First-principles data

Within HSE06+D3, AlInS₃ (Cmc2₁) is found to have a calculated electronic band gap of 3.14 eV.
The (010) surface of Cu2V2O7 (Fdd2) (5.1 Å film) was studied in DFT-r2SCAN (remark: not the ground state), where its surface energy σ equals 0.50 J m⁻².
Within DFT-PBEsol, Ge₃IrLa₂ (P6/mmm) is found to have a mean density of states in a window of roughly ±0.4 eV centred on EF of 0.437 states/eV per atom.
Within DFT-PBEsol, In substituting for Si (next to 7 Co and 1 Pt) in Co3Pt2NiSi3 (P3m1) (1 in 12) is found to have a mean density of states in a window of roughly ±0.4 eV centred on EF of 0.847 states/eV per atom.
Within DFT-PBEsol, Rb₂ZrCl₆ (rubidium hexachlorozirconate) (I4/m) is found to have a volume per atom of 28.9 Å³ per atom. Experiment gives Rb2ZrCl6 (Fm-3m) a volume of 29.29 Å³/atom (diffraction).
Within DFT (LDA), an Al₅Ni₄Ru(101) slab (P4/mmm) (t_film = 11.4 Å) is found to have a mean density of states in a window of roughly ±0.2 eV centred on EF of 0.550 states/eV per atom.
A Zn-on-Al substitution (Zn_Al) (site 2 of 2) in Al₃GeV₁₂ (Pmmm) (substituted fraction x = 1/6) was studied in DFT-r2SCAN, where its unit cell dimension a equals 4.706 Å, its cell parameter along the b axis equals 4.748 Å, its lattice parameter c equals 9.683 Å, its mean distance between the dopant and its 12 nearest neighbours equals 2.681 Å and its volume change per atom equals -0.336 %.
A neutral Ba vacancy (18-fold site) in Ba3In3Ga2 (P63/mmc) (32-atom cell, from the pure elements) was studied in PET-OMAD-S (machine-learned potential), where its formation enthalpy equals 1.47 eV.